DFT results

PBE+D3 predicts that the (100) CdO3Sn surface (C2/m) (17.4 Å thick) has an ionisation energy of 6.85 eV. GGA-PBE gives the (010) surface of MgZnO2 (Cm) (8.3 Å film) an ionisation energy of 5.73 eV. GGA-PBE predicts that the (110) ordered Sn0.25Si0.75 surface (C2/m) (H-passivated thin film, t = 11.6 Å) has an ionisation energy of 4.69 eV. HSE06@PBE gives the (11-20) A-type O3Y2 surface (P-3m1) (3.7 Å thick) an ionisation energy of 5.82 eV. rVV10 gives the (100) cubic GeTe surface (Fm-3m) (6.0 Å thick) (remark: doubtful: the cells may differ in a second way, such as a distortion that only some of them made, so their differences needn't come from the stated change) an ionisation energy of 4.11 eV. r2SCAN+D3(BJ) gives a sheet of Sn2S3Se (Pmn21) (1 layer) (remark: doubtful) an ionisation energy of 6.54 eV. PW91 gives the (010) AlIn2P2Sb surface (Imm2) (4.2 Å thick) an ionisation energy of 4.62 eV. HSE predicts that a sheet of WS2 has an ionisation energy of 6.15 eV. r2SCAN+D3(BJ) predicts that the (11-20) AlAs3Ga2 surface (P3m1) (10.1 Å thick) has an ionisation energy of 5.34 eV. GGA-PBE gives the (0001) surface of alpha-quartz GeO2 (P3121) (9.6 Å film) an ionisation energy of 8.25 eV. HSE06@PBE predicts that the (010) Al3AsPSb surface (Cm) (4.1 Å thick) has an ionisation energy of 5.97 eV. GGA-PBEsol predicts that the (110) CsCl-type ClRb surface (16.5 Å thick) has an ionisation energy of 5.50 eV. PBE+D3 predicts that an ultrathin sheet of AlGa2Li3S6 (C2) (1-layer slab) has an ionisation energy of 6.97 eV. GGA-PBE predicts that the (010) Nb2O5 surface (Pmmn) (12.9 Å thick) has an ionisation energy of 5.79 eV. Measurements on Nb2O5 (phase not stated) find an ionisation energy of 7.79 eV. LDA gives the (11-20) surface of Y4CdAs4S (R3m) (4.5 Å film) an ionisation energy of 4.94 eV. LDA predicts that an ultrathin sheet of SbScSeTe2 (R3m) (1-layer slab) (remark: doubtful) has an ionisation energy of 5.97 eV. GGA-PBEsol gives a sheet of Ge2SiH (with Br for the outermost H) an ionisation energy of 5.37 eV. GGA-PBEsol predicts that the (110) β-Ga2O3 surface (12.0 Å thick) (remark: doubtful: the cells may differ in a second way, such as a distortion that only some of them made, so their differences needn't come from the stated change) has an ionisation energy of 6.92 eV. r²SCAN predicts that the (11-20) CGe3 surface (R3m) (3.7 Å thick) has an ionisation energy of 4.77 eV. r2SCAN+rVV10 predicts that an ultrathin sheet of Br3ClF2V2 (remark: doubtful) has an ionisation energy of 6.60 eV. GGA-PBEsol predicts that the (001) rock salt NSc surface (6.7 Å thick) has an ionisation energy of 3.54 eV. PBE+D3 gives an ultrathin sheet of ordered Bi2S1.5Se1.5 (C2/m) (1-layer slab) an ionisation energy of 6.18 eV. r²SCAN predicts that the (010) surface of GeSi2 (Imm2) (17.7 Å film, hydrogen-capped) has an ionisation energy of 4.68 eV. LDA gives a (001) slab of rutile (O2Ti) (8.8 Å thick) an ionisation energy of 6.65 eV. Measurements on it find an ionisation energy of 7.57 eV (single crystal, (001) face, UPS work function plus XPS valence-band edge).